DFT results

At the optPBE-vdW level, TiMo2Si2C5 in R3m, No. 160 (+2% isotropic strain within the (0001) plane) shows a V/N of 12 Å3/atom.
At the HSE06 level, ordered Cd0.4Hg0.6S0.6Se0.4 in Imm2, No. 44 shows a theoretical bandgap energy of 0.7 eV.
According to PBEsol, SrCuPtGa2 in I-4m2 has a V/N of 19 Å3/atom.
According to HSE06, GeSe2 (germanium diselenide) in I41/amd, No. 141 has a V/N of 21 Å3/atom.
At the vdW-DF3-opt2 level, CdI2-type SiS2 in P-3m1 (+1% uniaxial strain along [11-20]) shows a strain energy of 1.035 meV atom⁻¹ and a σ (uniaxial, tension positive) of 1.813 GPa.
At the r²SCAN level, Yb4Sb2O in I4/mmm shows a V/N of 24 Å3/atom.
At the PBEsol level, Ga2SbTe4 in I4/m, No. 87 shows a V/N of 30 Å3/atom.
According to PET-OMAD-S (machine-learned potential), TaTiRu6 in P4/mmm, No. 123 (remark: without LO-TO splitting) has a highest phonon wavenumber at q = 0 (without LO–TO splitting) of 245 1/cm.
According to PBEsol, ZnAgCu in I4mm has an orientationally averaged ρλ figure of merit of 7.980 10⁻¹⁶ Ω m², a product of resistivity and electron mean free path in the ab plane of 7.431 10⁻¹⁶ Ω m², a ρ × λ parallel to the c axis of 9.362 10⁻¹⁶ Ω m² and a Poisson's ratio (Voigt–Reuss–Hill average) of 0.378.
At the PET-OMAD-S (machine-learned potential) level, TiCuZnCd in Pmmm, No. 47 (in the unit cell of TiCuZnAl) shows a minimum optical phonon frequency ω_min at the Γ point (imaginary modes negative) of 95.14 1/cm.
At the AM05 level, ordered Na0.5Rb0.5Au in P4/mmm, No. 123 shows an average DOS within approximately ±0.2 eV of the Fermi level of 0.128 states/eV per atom.
At the r²SCAN+D3(BJ) level, CuS (copper(II) sulfide) in Pmmn, No. 59 shows a minimum optical phonon frequency ω_min at the Γ point (imaginary modes negative) of 123.4 1/cm.
According to BLYP, LiTiRhPb in F-43m, No. 216 has a minimum optical phonon frequency ω_min at the Γ point (imaginary modes negative) of 142.8 1/cm and a birefringence Δn (n_e − n_o) of 0.000.
According to PBEsol, Ag2Se (silver selenide) in Cmcm, No. 63 has an average DOS within approximately ±0.2 eV of the Fermi level of 0.156 states/eV per atom and a ΔE (vs. P212121 phase) of 28.12 meV atom⁻¹.
At the HSE06 level, ordered NbAs0.25P0.75 in Pmm2, No. 25 (-1.5% isotropic strain within the (001) plane) shows a theoretical bandgap energy of 0.0 eV.
At the r²SCAN50 level, CsAlSeS in Ama2, No. 40 (-0.5% [001] uniaxial strain) shows a V/N of 36 Å3/atom.
According to PET-MAD-S 1.6+D3(BJ) (machine-learned potential), ordered In0.2Ga0.8Sb0.6P0.4 in Imm2, No. 44 has a formation energy per atom of -0.3 eV atom⁻¹.
According to WC, α′-Ag3In (+1% [111] uniaxial strain) (remark: doubtful: the k-mesh, or the interpolation on it, may be too coarse) has a V/N of 18 Å3/atom. When unstrained Ag3In (Pm-3m) is measured, the volume is 17.79 Å³/atom (diffraction).
According to r²SCAN, Zr2Pt2AlSb in I-42d, No. 122 (in the unit cell of Zr2Ni2AlSb) has a theoretical bandgap energy of 1.4 eV.
According to PBEsol, TaNi5 in F-43m has a minimum optical phonon frequency ω_min at the Γ point (imaginary modes negative) of 99.30 1/cm.
At the HISS level, ordered Mg0.4Zn0.6S0.2Se0.8 in R3m, No. 160 shows a theoretical smallest valence-to-conduction band gap at the same k-point of 3.212 eV.
According to PBEsol, CuPtF6 in R-3, No. 148 (+1% [0001] uniaxial strain) has a magnetization M of 0.1 μ_B/atom.
At the r²SCAN level, In5As3SO2 in Pmm2, No. 25 (+1.6% [100] uniaxial strain) (remark: without LO-TO splitting) shows a highest phonon wavenumber at q = 0 (without LO–TO splitting) of 509 1/cm.
At the v2-sregTM level, Zr4BN3 in Pm-3m, No. 221 shows an average DOS within approximately ±0.2 eV of the Fermi level of 0.316 states/eV per atom.